L12 MnPt3 (space group Pm-3m) by MACE-MPA-0 (machine-learned potential) → V/N 15.2 Å^3/atom [experiment: volume = 14.83 Å³/atom (diffraction)]
rhombohedral Bi₂Se₃, ε_biax = +1.6% in the (0001) plane by PBEsol+D3(BJ) → computed E_gap 0.00 eV [experiment: unstrained Bi2Se3 (tetradymite type, R-3m): band gap = 0.28 eV]
O₆PbSnTi₂ (space group P4/mmm, tetragonal) by PBEsol (remark: without LO-TO splitting) → highest-frequency Γ mode without LO–TO splitting 772 1/cm
Bi₂ClLaO₄ (space group P4/mmm, tetragonal), +1.5% [110]/[001] shear strain by PBE0@PBE → computed E_gap 2.93 eV [experiment: unstrained Bi2ClLaO4 (P21/c): band gap = 2.79 eV (powder, optical absorption edge)]
FeLa₂LiO₆ (space group R-3, rhombohedral), ε_biax = +1.2% in the (0001) plane by CHGNet 0.3.0 (machine-learned potential) → V/N 11.9 Å^3/atom
Cl₂CsTl (space group P-3m1, trigonal) by PET-MAD-S 1.6 (machine-learned potential) → lowest Γ-point phonon frequency excluding acoustic modes (imaginary reported as negative) 26.89 1/cm
Si₄Ti₃Zr (space group Pm, monoclinic), ε_biax = -2.4% in the (100) plane by PBE → density of states within about 0.2 eV of the Fermi energy 0.317 states/eV per atom, energy relative to the unstrained structure 18.52 meV atom⁻¹, average in-plane stress (tensile positive) -8.180 GPa
ReS₃TaTe (space group P3m1, trigonal) by SCAN (remark: doubtful: it includes the strain energy of another functional's geometry) → heat of formation -0.45 eV atom⁻¹
Ga₄InN₂Sb₃ (space group R3m, rhombohedral) by PET-OMat-S (machine-learned potential) (remark: without LO-TO splitting) → highest-frequency Γ mode without LO–TO splitting 539 1/cm
Ge₃Ni₄Si (space group Pm, monoclinic), uniaxially strained by +1.5% along [100] by PBE → density of states within about 0.2 eV of the Fermi energy 0.291 states/eV per atom, energy relative to the unstrained structure 1.366 meV atom⁻¹, uniaxial normal stress (compression negative) 1.940 GPa
SSe₄Sn₅ (space group Immm, orthorhombic) by PBEsol → V/N 25.8 Å^3/atom
Ba₂O₆TiZr (space group Pmm2, orthorhombic), ε_biax = +1% in the (010) plane by MACE-MPA-0 (machine-learned potential) → energy relative to the unstrained structure 2.069 meV atom⁻¹, average in-plane stress (tensile positive) 2.227 GPa
GeO₈Si₂Zr (space group Amm2, orthorhombic), under 1.5 GPa by PBEsol (remark: doubtful) → hole conductivity effective mass (directional harmonic mean) 4.197 m_e
Sr3HfTi2O9 (space group P4/mmm) by r²SCAN → lattice parameter a 3.994 Å, c-axis length 11.89 Å, density ρ 5.961 g cm⁻³, mean nearest-neighbour distance 2.128 Å, minimum first-shell distance around O 1.924 Å, first-shell O bond distance (max.) 2.081 Å
HgMgS₃Zn (space group P3m1, trigonal) by WC (remark: doubtful: it includes the strain energy of another functional's geometry) → heat of formation -0.65 eV atom⁻¹
MoPtTe₄ (space group P-6m2, hexagonal), ε_biax = +1% in the (0001) plane by rev-vdW-DF2 (remark: doubtful) → energy relative to the unstrained structure 0.953 meV atom⁻¹
AlInN₃Sc (space group Imm2, orthorhombic), uniaxially strained by -1.5% along [001] by PBEsol → lattice parameter a 3.104 Å, b lattice parameter 4.498 Å, c-axis length 9.163 Å, density ρ 5.939 g cm⁻³, mean nearest-neighbour distance 2.115 Å, minimum first-shell distance around Sc 2.133 Å
4H-Si (space group P6₃/mmc, hexagonal), ε_biax = +1% in the (11-20) plane by PBEsol → lattice parameter a 3.862 Å, c-axis length 12.73 Å, density ρ 2.286 g cm⁻³, mean nearest-neighbour distance 2.359 Å, minimum first-shell distance around Si 2.359 Å, first-shell Si bond distance (max.) 2.390 Å [experiment: unstrained Si (4H, P63/mmc): a = 3.84, c = 12.59 Å (single crystal, X-ray diffraction); unstrained Si (Fd-3m): density = 2.33 g/cm³ (bulk)]
Ag₂AuIrLu₄ (space group R-3m, rhombohedral), uniaxially strained by -3.6% along [0001] by MACE-MPA-0 (machine-learned potential) → V/N 21.0 Å^3/atom
GeN₄SiZn₂ (space group Pc, monoclinic) by HSE06@PBE → computed minimum direct energy gap 4.251 eV
CoFeN₂ (space group P-4m2, tetragonal), (001) in-plane biaxial strain of +2.4%, no out-of-plane cell relaxation by PBE → density of states within about 0.2 eV of the Fermi energy 0.682 states/eV per atom, Fermi velocity averaged over the Fermi surface 3.198 10⁵ m/s, energy relative to the unstrained structure 18.34 meV atom⁻¹, average in-plane stress (tensile positive) 11.87 GPa
B4 OZn by rigid-ion Morse (force field) → energy relative to zinc blende -20.66 meV atom⁻¹
SrCaZr2O6 (space group Imm2) by LDA → lowest Γ-point phonon frequency excluding acoustic modes (imaginary reported as negative) -42.98 1/cm, one-third of the trace of the high-frequency dielectric tensor 4.667, polarization-averaged long-wavelength refractive index 2.160
GaO₄V (space group Cmmm, orthorhombic) by PBE → density ρ 5.006 g cm⁻³, mean nearest-neighbour distance 1.893 Å, lattice parameter a 6.352 Å, b lattice parameter 6.701 Å, c-axis length 2.878 Å, average distance from the Ga site to its 6 nearest neighbors 1.998 Å